Computed values

Task: estimate the PBE result for Ta (Im3̄m, #229).
Answer: volume per atom 18.3 Å³/atom
Experiment gives Ta (Im-3m) a volume of 18.06 Å³/atom (diffraction).

Task: estimate the Stillinger-Weber (force field) result for CdZnSeS (Pmm2) (1 + 1 superlattice).
Answer: volume per atom 23.7 Å³/atom

Task: estimate the PBE+D3(BJ) result for AlB₂InSb₄ (P4̄m2, #115) (1 + 1 superlattice).
Answer: volume per atom 24.6 Å³/atom

Task: estimate the PBEsol result for AuPdSn₈ (C222, #21).
Answer: volume per atom 24.2 Å³/atom

Task: estimate the PET-OMAD-S (machine-learned potential) result for SiGeO4 (Cmmm) (1 + 1 superlattice).
Answer: volume per atom 8.6 Å³/atom

Q: What does PET-OMat-S (machine-learned potential) give for N₃NbTaZr (P3m1, #156)?
A: The volume per atom is 11.3 Å³/atom.

Q: What does MACE-MPA-0 (machine-learned potential) give for AgInNi₂ (P4/mmm, #123)?
A: The volume per atom is 14.8 Å³/atom.

Q: What does PBE give for MnSSeZn (P3m1, #156) (4 + 4 superlattice)?
A: The volume per atom is 23.0 Å³/atom.

Task: estimate the PBEsol result for Al₃As₂InP₂ (Amm2, #38) (3 + 3 superlattice).
Answer: volume per atom 22.8 Å³/atom

Q: What does PET-OMat-S (machine-learned potential) give for S₂Se₂SnZr (Cmm2, #35) (2 + 2 superlattice)?
A: The volume per atom is 25.7 Å³/atom.

Q: What does PBE give for Pd2GeSi (Pmc21)?
A: The volume per atom is 15.8 Å³/atom.

Task: estimate the PBEsol result for AsIn₄P₂Sb (Pmm2, #25) (1 + 1 superlattice).
Answer: volume per atom 28.3 Å³/atom

Task: estimate the PET-OMAD-S (machine-learned potential) result for C₂Nb₂STa₂Te (Pmm2, #25) (3 + 3 superlattice).
Answer: volume per atom 14.6 Å³/atom

Task: estimate the PBE result for EuCd2Sb2 (P-3m1).
Answer: volume per atom 30.3 Å³/atom

Task: estimate the rev-vdW-DF2 result for Ge₃S₂SeSnTe (Pm, #6) (1 + 1 superlattice).
Answer: volume per atom 24.6 Å³/atom

Task: estimate the MACE-MPA-0 (machine-learned potential) result for PbPt₃SSnTe (R3m, #160) (1 + 1 superlattice).
Answer: volume per atom 23.7 Å³/atom

Q: What does PBEsol give for Pt2NiPdGe2Si2 (Pm) (1 + 1 superlattice)?
A: The volume per atom is 14.8 Å³/atom.

Q: What does PBE give for Ge₄MoSi₄WZr₂ (Pmc2₁, #26) (2 + 2 superlattice)?
A: The volume per atom is 15.9 Å³/atom.

Task: estimate the PBEsol result for C₃HfNbTa (P3m1, #156).
Answer: volume per atom 11.4 Å³/atom

Task: estimate the MACE-MPA-0 (machine-learned potential) result for GeSiTaW (Pmm2, #25) (2 + 2 superlattice) (remark: doubtful: it relaxed to a cell whose proportions differ from the given one's by over 8%).
Answer: volume per atom 16.0 Å³/atom

Task: estimate the EAM (force field) result for Co₂Ni₄PdPt (P2/m, #10) (1 + 1 superlattice).
Answer: volume per atom 11.9 Å³/atom

Q: What does PBE give for Ge₂MoSi₂W (P4mm, #99) (2 + 2 superlattice)?
A: The volume per atom is 14.5 Å³/atom.

Task: estimate the PBEsol result for tetragonal O₃PbTi (P4mm, #99) (remark: doubtful: it relaxed to a cell whose proportions differ from the given one's by over 8%).
Answer: volume per atom 12.5 Å³/atom
Experiment gives it a volume of 12.66 Å³/atom (90 K, diffraction).

Task: estimate the LDA result for MoS₄W (P6̄m2, #187).
Answer: volume per atom 17.0 Å³/atom

Q: What does MACE-MPA-0 (machine-learned potential) give for HgO₃Pb (R3̄c, #167)?
A: The volume per atom is 14.9 Å³/atom.

Q: What does MACE-MPA-0+D3(BJ) (machine-learned potential) give for BaO₆SnSrZr (Pmmm, #47) (1 + 1 superlattice)?
A: The volume per atom is 14.4 Å³/atom.

Task: estimate the PBE result for AlAs₂GaIn₂N₂ (Pmm2, #25) (2 + 2 superlattice).
Answer: volume per atom 19.1 Å³/atom

Task: estimate the PET-MAD-S 1.6 (machine-learned potential) result for AsIn₄PSb₂ (P222₁, #17) (2 + 2 superlattice).
Answer: volume per atom 30.8 Å³/atom

Task: estimate the PET-OMAD-S (machine-learned potential) result for AsGa₂P (P4̄m2, #115) (4 + 4 superlattice).
Answer: volume per atom 21.4 Å³/atom

Q: What does MACE-MPA-0 (machine-learned potential) give for TiNbCo2Pt2Al2 (Pmmm) (2 + 2 superlattice)?
A: The volume per atom is 14.2 Å³/atom.

Q: What does LDA give for GeSiW (I4mm, #107)?
A: The volume per atom is 14.0 Å³/atom.

Q: What does PET-MAD-S 1.6 (machine-learned potential) give for InAlPSb (Pmm2)?
A: The volume per atom is 27.2 Å³/atom.